r2SCAN+rVV10 predicts that PbBr2 (lead bromide) [P-3m1, no. 164] has a cell volume per atom of 35.2 Å³/atom. Experiment gives PbBr2 (Pnma) a volume of 30.34 Å³/atom (diffraction).
DFT-PBE gives a two-dimensional structure of WSe2 (tungsten selenide) an ionisation energy of 5.18 eV.
PET-OMat-S (machine-learned potential) predicts that LiRuIn2 [Fm-3m] has a Hill-averaged shear modulus G_H of 36.87 GPa, a Young's modulus (Voigt–Reuss–Hill average) of 97.35 GPa, a C11 of 112.0 GPa, a C12 of 79.23 GPa, a C44 of 62.88 GPa and a ν (Hill average) of 0.320.
SCAN gives YReIr2Si2 (yttrium rhenium iridium silicide) [Cmmm, no. 65] a theoretical band gap of 0.00 eV.